DFT (PBEsol) run on rhombohedral Co8Cu2TaTi (space group R3m, no. 160), substitutional Au impurity at the Co site (Au_Co) (site 4 of 4), doped with 4.17% gold finished: lattice constant a = 4.608 Å, lattice constant c = 22.92 Å, mean distance from the doped site to its 6 nearest neighbours = 2.450 Å, change in volume per atom = 2.087 %
DFT (PBE) run on hexagonal O2Ti (space group P6222, no. 180) finished: lattice constant a = 5.756 Å, lattice constant c = 6.324 Å, density = 2.192 g/cm³, mean distance to the nearest neighbour = 1.822 Å, mean distance from Ti to its 4 nearest neighbours = 1.822 Å [measured: O2Ti (rutile, P42/mnm): density = 4.1 g/cm³ (powder)]
DFT (PBEsol) run on monoclinic ordered Si0.5Ge0.5 (space group P21/m, no. 11), +2% biaxial strain in the (001) plane ({110} of the parent cubic lattice) finished: lattice constant a = 5.644 Å, lattice constant b = 4.002 Å, lattice constant c = 7.773 Å
DFT (PBE) run on orthorhombic Ag8Se6Sn (space group Pmn21, no. 31), substitutional Cd impurity at the Ag site (Cd_Ag) (site 3 of 5), 1/16 substitution finished: lattice constant a = 7.997 Å, lattice constant b = 7.949 Å, lattice constant c = 11.43 Å, mean distance from the doped site to its 2 nearest neighbours = 2.696 Å, change in volume per atom = 0.713 %
rev-vdW-DF2 run on 3R graphite (C), substitutional B impurity (B_C), doped with 2% boron finished: lattice constant a = 2.474 Å, lattice constant c = 9.960 Å, mean distance from the doped site to its 3 nearest neighbours = 1.492 Å, change in volume per atom = 1.082 %
r2SCAN meta-GGA run on T2-B2SiV5 finished: lattice constant a = 5.758 Å, lattice constant c = 10.71 Å [measured: a = 5.81, c = 10.79 Å (T2, X-ray powder diffraction)]
r2SCAN+D3(BJ) run on trigonal Hf2Se4Te2Zr (space group P3m1, no. 156) finished: lattice constant a = 3.815 Å, lattice constant c = 19.20 Å
DFT (PBEsol) run on tetragonal CaO2Sn (space group P4mm, no. 99) finished: lattice constant a = 3.922 Å, lattice constant c = 4.547 Å, density = 4.529 g/cm³, mean distance to the nearest neighbour = 2.191 Å, mean distance from Ca to its 4 nearest neighbours = 2.241 Å
DFT (PBEsol) run on monoclinic ordered Ga0.2Al0.8As (space group Cm, no. 8) finished: lattice constant a = 6.961 Å, lattice constant b = 20.10 Å, lattice constant c = 4.020 Å
DFT (PBE) run on L10 MnGa (space group P4/mmm) finished: lattice constant a = 2.716 Å, lattice constant c = 3.656 Å, density = 7.675 g/cm³, mean distance to the nearest neighbour = 2.651 Å, shortest distance between two atoms = 2.651 Å
DFT (PBEsol) run on trigonal ordered In0.5Ga0.5Sb (space group P3m1, no. 156) finished: lattice constant a = 4.449 Å, lattice constant c = 7.365 Å, density = 5.629 g/cm³, mean distance to the nearest neighbour = 2.698 Å, mean distance from In to its 4 nearest neighbours = 2.788 Å
DFT (PBEsol) run on trigonal CGe2Si (space group P3m1, no. 156), substitutional Al impurity at the Ge site (Al_Ge) (3-fold site), 1/18 substitution finished: lattice constant a = 3.513 Å, lattice constant c = 6.007 Å, mean distance from the doped site to its 3 nearest neighbours = 2.132 Å, change in volume per atom = -0.718 %
DFT (PBE) run on alpha-BiFeO3, substitutional La impurity at the Fe site (La_Fe), 1/6 substitution finished: lattice constant a = 5.732 Å, lattice constant c = 14.48 Å, mean distance from the doped site to its 6 nearest neighbours = 2.384 Å, change in volume per atom = 7.528 %
DFT (PBE) run on La2Zr2O7 (space group Fd-3m), N substituting for O (next to 4 La), 1 in 28 finished: lattice constant a = 10.87 Å, mean distance from the doped site to its 4 nearest neighbours = 2.363 Å, change in volume per atom = 0.280 %
DFT (PBEsol) run on Ge7Si (space group R3), B substituting for Si, 1 in 4 finished: lattice constant a = 9.638 Å, lattice constant c = 5.961 Å, mean distance from the doped site to its 4 nearest neighbours = 2.126 Å, change in volume per atom = -2.809 %
DFT (PBE) run on cubic PdSe2, substitutional I impurity at the Se site (I_Se), 1/16 substitution finished: lattice constant a = 6.303 Å, mean distance from the doped site to its 4 nearest neighbours = 2.837 Å, change in volume per atom = 1.669 %
DFT (PBEsol) run on GaAl5As6 (space group P3m1) finished: lattice constant a = 4.011 Å, lattice constant c = 19.79 Å
DFT (PBEsol) run on hawleyite (CdS), substitutional Ga impurity at the Cd site (Ga_Cd), 1/16 substitution finished: lattice constant a = 5.826 Å, change in volume per atom = -0.313 %
DFT (PBE) run on tetragonal Ba2O4Sn (space group I4/mmm, no. 139) finished: lattice constant a = 4.224 Å, lattice constant c = 13.44 Å, density = 6.335 g/cm³, mean distance to the nearest neighbour = 2.263 Å, shortest distance between two atoms = 2.092 Å [measured: a = 4.14, c = 13.295 Å (K2MgF4 type); Ba2O4Sn (I4/mmm): density = 6.4 g/cm³ (nanostructure, experimental, nanocrystalline powder, hydrostatic in toluene)]
DFT (PBEsol) run on trigonal AsClMg2 (space group P3m1, no. 156), substitutional Se impurity at the Cl site (Se_Cl), biaxially strained by -1.2% in the ordered crystal's own (0001) plane, 1 out of 9 finished: lattice constant a = 3.984 Å, lattice constant c = 6.608 Å, mean distance from the doped site to its nearest neighbour = 2.507 Å, change in volume per atom = 1.055 %
DFT (PBE) run on rocksalt LuSe finished: lattice constant a = 5.638 Å, density = 9.414 g/cm³, mean distance to the nearest neighbour = 2.819 Å, mean distance from Se to its 6 nearest neighbours = 2.819 Å [measured: a = 5.576 Å (diffraction)]
DFT (PBEsol) run on tetragonal Co3FeNi3Pt (space group P-4m2, no. 115), substitutional Al impurity at the Co site (Al_Co) (next to 4 Co, 4 Ni and 4 Pt), 1/12 substitution finished: lattice constant a = 3.576 Å, lattice constant c = 7.010 Å, mean distance from the doped site to its 12 nearest neighbours = 2.569 Å, change in volume per atom = 0.592 %
DFT (PBE) run on B20 CoSi, substitutional Au impurity at the Co site (Au_Co), 1/16 substitution finished: lattice constant a = 4.472 Å, mean distance from the doped site to its 13 nearest neighbours = 2.642 Å, change in volume per atom = 2.889 %
r2SCAN meta-GGA run on trigonal Ge2Ta (space group P3212, no. 153) finished: lattice constant a = 4.973 Å, lattice constant c = 6.743 Å
r2SCAN meta-GGA run on MgCd2ZnTe4 (space group Amm2) finished: lattice constant a = 4.536 Å, lattice constant b = 9.130 Å, lattice constant c = 12.80 Å
DFT (PBEsol) run on HfSnS4 (space group Pc) finished: lattice constant a = 5.963 Å, lattice constant b = 6.302 Å, lattice constant c = 6.364 Å, density = 5.917 g/cm³, mean distance to the nearest neighbour = 2.537 Å, β of the conventional cell = 93.04 °
PBE+D3(BJ) run on trigonal ordered In0.5Ga0.5S0.75Se0.25 (space group P3m1, no. 156), biaxially strained by +1.5% in the (0001) plane finished: lattice constant a = 3.821 Å, lattice constant c = 15.84 Å
DFT (PBEsol) run on monoclinic La2O2Se (space group C2/m, no. 12), biaxially strained by +1% in the (10-10) plane finished: lattice constant a = 6.945 Å, lattice constant b = 4.086 Å, lattice constant c = 7.164 Å
DFT (PBE) run on orthorhombic Ga2InN3 (space group Cmc21, no. 36) finished: lattice constant a = 10.02 Å, lattice constant b = 5.782 Å, lattice constant c = 5.400 Å, density = 6.288 g/cm³, mean distance to the nearest neighbour = 2.006 Å, mean distance from In to its 4 nearest neighbours = 2.182 Å
DFT (PBEsol) run on ilmenite CoO3Ti finished: lattice constant a = 4.986 Å, lattice constant c = 13.80 Å, density = 5.189 g/cm³, mean distance to the nearest neighbour = 1.902 Å, mean distance from Co to its 6 nearest neighbours = 2.054 Å [measured: a = 5.064, c = 13.908 Å (ilmenite, 150 K, neutron powder diffraction), density = 5 g/cm³ (rhombohedral, 298 K)]
DFT-LDA run on argutite (GeO2), substitutional Al impurity at the Ge site (Al_Ge), 1/8 substitution finished: lattice constant a = 4.382 Å, lattice constant c = 2.862 Å, mean distance from the doped site to its 6 nearest neighbours = 1.881 Å, change in volume per atom = -0.245 %
PBE+D3(BJ) run on TiMoS2Se2 (space group P3m1) finished: lattice constant a = 3.285 Å, lattice constant c = 12.19 Å